Calculated properties

formula & symmetry & system & theory & remark & result & expt. \\
\hline
1T-ZrS2 & P-3m1 & - & r2SCANh & - & computed VBM–CBM gap 1.94 eV & band gap 1.82 eV \\
cubic CaB6 & Pm-3m & - & HSE06+D3 & - & computed VBM–CBM gap 0.33 eV & band gap 1.0 eV \\
orthorhombic KH3Se2O6 & Pbcn & - & r2SCAN+D3 & - & formation energy -1.12 eV atom⁻¹ & formation enthalpy -1329.1 kJ/mol (polycrystal, 298.15 K, solution calorimetry) \\
filled skutterudite Fe4CeP12 & - & - & r2SCAN0 & - & unit-cell parameter a 7.736 Å & a = 7.792 Å (filled skutterudite, X-ray diffraction) \\
o-FeLuO3 & - & after r2SCAN+U structural relaxation & B3LYP & - & computed VBM–CBM gap 3.57 eV & optical gap 2.06 eV (orthorhombic perovskite, powder, UV-visible absorbance) \\
GaP & - & - & vdW-DF3-opt2 & - & orientation-averaged shear modulus G 51.3 GPa; polycrystalline Young's modulus E 127 GPa; Poisson's ratio (polycrystalline average) 0.234; c11 127 GPa; c12 55.2 GPa; c13 55.2 GPa & shear modulus 56 GPa (polycrystal, 298 K), Young's modulus 142 GPa, Poisson's ratio 0.31 (single crystal), C11 140.5 GPa (zinc blende, 300 K), C12 62.03 GPa (zinc blende, 300 K) \\
delta-Er2S3 & - & at the r2SCAN geometry & LC-ωPBE & 4f levels left out & computed VBM–CBM gap 7.10 eV & band gap 2.58 eV (monoclinic, single crystal) \\
monoclinic LiH3Se2O6 & Pc & - & rev-vdW-DF2 & - & atomic volume 10.8 Å³ per atom & volume 10.77 Å³/atom (diffraction) \\
wurtzite CdS & P6_3mc & - & DFT-PBE & - & c33 85.6 GPa; c44 15.1 GPa; c66 16.7 GPa & C33 93.8 GPa (hexagonal, class 6mm), C44 14.8 GPa (wurtzite), C66 16.3 GPa (wurtzite, single crystal) \\
monoclinic YCl3 & C2/m & - & vdW-DF-cx & - & unit-cell parameter a 6.819 Å; unit-cell parameter b 11.843 Å; lattice parameter c 6.506 Å; lattice angle β 110.27 ° & a = 6.92, b = 11.94, c = 6.44 Å (diffraction, on the paper's own axes) \\
orthorhombic SiS2 & - & - & r2SCAN0 & - & computed VBM–CBM gap 5.02 eV & - \\
C15 Ru2La & - & - & HSE06+D3 & - & atomic volume 17.7 Å³ per atom & volume 19.05 Å³/atom (diffraction) \\